Calculated properties

Fe<sub>2</sub>IrPd in P4/mmm, -0.8% biaxial strain in the (001) plane by PBE → (001) out-of-plane strain 0.868 %
boron nitride, 2D form, +1% biaxial strain in its plane by HSE06@PBE → calculated E<sub>g</sub>^dir 6.055 eV
Y2Sc2AlN5 in Cm by LAK (remark: doubtful: it includes the strain energy of another functional's geometry) → formation energy per atom -1.7 eV per atom
Rb<sub>2</sub>PbCdBr<sub>6</sub> in P4/mmm by PBEsol → atomic volume 37 Å^3/atom
ScCu<sub>2</sub> in I4/mmm, at 5 GPa by PBEsol → volume change -3.939 %
indium phosphide, -0.5% biaxial strain in the (001) plane by PBE+D3 → strain energy E<sub>s</sub> 0.331 meV per atom, average in-plane normal stress (+ tensile, − compressive) -0.418 GPa
GeCSi6 in Pm, -3% biaxial strain in the (001) plane by PBE → electronic density of states near the Fermi level (within about 0.2 eV) 0.150 states/eV per atom, average in-plane normal stress (+ tensile, − compressive) -6.250 GPa
CoNi<sub>3</sub>Si<sub>4</sub> in Pm by PBE → smallest first-neighbour distance of cobalt 2.264 Å, largest Co–ligand distance in the first coordination shell 2.358 Å
BST50 in R3m, +2% biaxial strain in the (0001) plane by r²SCAN+D3(BJ)-ATM → strain energy E<sub>s</sub> 10.49 meV per atom, average in-plane normal stress (+ tensile, − compressive) 6.514 GPa
TaVN<sub>2</sub> in P-6m2, +1.2% biaxial strain in the (10-10) plane by PBE → strain energy E<sub>s</sub> 6.349 meV per atom, average in-plane normal stress (+ tensile, − compressive) 8.717 GPa
ordered W<sub>0.5</sub>Mo<sub>0.5</sub>N in Cc, -2% biaxial strain in the (001) plane by PBEsol → atomic volume 10 Å^3/atom
HfNbTi<sub>2</sub>O<sub>8</sub> in Cm by SevenNet-l3i5 (machine-learned potential) → frequency of the lowest Γ-point optical mode (negative values denote imaginary frequencies) 71.55 1/cm
KAsO2 in R-3m by MACE-MPA-0 (machine-learned potential) → incompressibility 79 GPa
K3NiSi4 in Pmmn by PBE → length of lattice vector a 6.659 Å, cell length b 12.18 Å, c-axis length 5.548 Å
hexagonal lanthanum oxide, +1.5% uniaxial strain along [1-100] by PBEsol (remark: without LO-TO splitting) → highest optical phonon frequency at Γ 439 1/cm [measured: unstrained La2O3 (P-3m1): highest zone-centre phonon 408 cm⁻¹ (single crystal, Raman spectroscopy)]
YSc<sub>3</sub>In<sub>2</sub>N<sub>6</sub> in Pmm2 by PET-MAD-S 1.6+D3(BJ) (machine-learned potential) (remark: without LO-TO splitting) → highest optical phonon frequency at Γ 651 1/cm
ordered CaBr<sub>1.5</sub>Cl<sub>0.5</sub> in Pm, +2.4% uniaxial strain along [001] by r²SCAN → calculated E<sub>g</sub>^dir 5.143 eV
Ga<sub>2</sub>AlSb<sub>3</sub> in I-4m2 by PBEsol → atomic volume 29 Å^3/atom
wolframite nickel tungstate, +2.4% uniaxial strain along [100] by PBE (remark: doubtful) → calculated band gap E<sub>g</sub> 0.6 eV [measured: NiWO4 (P2/c): optical gap 3.0 eV (from a Tauc plot that assumes an indirect gap, at room temperature, by optical absorption, on a platelet of compacted powder)]
TiVZn<sub>6</sub> in P4/mmm, +1.5% uniaxial strain along [110] by PBE → length of lattice vector a 3.908 Å, c-axis length 7.654 Å, ρ<sub>calc</sub> 6.978 g/cm^3, nearest-neighbor distance averaged over all atoms 2.714 Å, smallest first-neighbour distance of vanadium 2.703 Å, largest V–ligand distance in the first coordination shell 2.781 Å
CsGeI2Br in Pmmm, +2% uniaxial strain along [100] by GLLB-SC → hole effective mass (harmonic mean over directions) 0.421 m_e
hexagonal InGaO<sub>3</sub> in P6<sub>3</sub>/mmc by PBEsol → formation energy per atom -1.8 eV per atom
Sr<sub>4</sub>ZrTi<sub>3</sub>O<sub>12</sub> in Pmmm, +1% biaxial strain in the (010) plane by r²SCAN → length of lattice vector a 4.033 Å, cell length b 5.573 Å, c-axis length 11.34 Å, ρ<sub>calc</sub> 5.066 g/cm^3, nearest-neighbor distance averaged over all atoms 2.122 Å, smallest first-neighbour distance of zirconium 2.017 Å
MgCoO2 in P3m1 by PBEsol → atomic volume 12 Å^3/atom